{"formula": "rhombohedral SnGe₄Se₄Te", "sg": "R3m", "case": "biaxially strained by +1.5% in the (0001) plane", "xc": "HSE06", "theoretical band gap [eV]": 0.65}
{"formula": "orthorhombic MoPt₃", "sg": "Pmmn", "case": "biaxially strained by +1.6% in the (100) plane", "xc": "HSE06", "theoretical band gap [eV]": 0.00}
{"formula": "TaVGa2", "sg": "Amm2", "case": "+1.6% biaxial strain in the (001) plane, other dimensions held", "xc": "rev-vdW-DF2", "theoretical band gap [eV]": 0.00}
{"formula": "cubic LiTaRuGe", "sg": "F4̄3m", "xc": "PBEsol", "theoretical band gap [eV]": 0.65}
{"formula": "tetragonal Sr₂TiO₃F₂", "sg": "P4/nmm", "xc": "HISS", "theoretical band gap [eV]": 4.79, "lab value": "band gap 3.36 eV (powder, 295 K, diffuse reflectance)"}
{"formula": "tetragonal Al₄SnSiTe₂", "sg": "I4̄", "case": "constrained to the Al₄SnSiSe₂ lattice", "xc": "HSE06", "theoretical band gap [eV]": 1.25}
{"formula": "Zn2Ga2O5", "sg": "R3m", "case": "+3% biaxial strain in the (10-10) plane", "xc": "DD-r²SCANH+SOC", "theoretical band gap [eV]": 3.70}
{"formula": "monoclinic Pd₅Ge", "sg": "C2/m", "xc": "HISS", "theoretical band gap [eV]": 0.00}
{"formula": "HgSb2F8", "sg": "C2/m", "xc": "DSH", "theoretical band gap [eV]": 5.99}
{"formula": "tetragonal ordered In₀.₈Al₀.₂Sb", "sg": "I4̄", "xc": "DD-r²SCANH", "theoretical band gap [eV]": 0.70}
{"formula": "tetragonal TlAgSe", "sg": "P4/nmm", "xc": "SG4", "remark": "doubtful: the gap is so narrow that the bands may be crossed or inverted", "theoretical band gap [eV]": 0.12}
{"formula": "SnGeSi6", "sg": "Pmm2", "case": "+3% shear strain between [010] and [001]", "xc": "HSE06", "theoretical band gap [eV]": 0.73}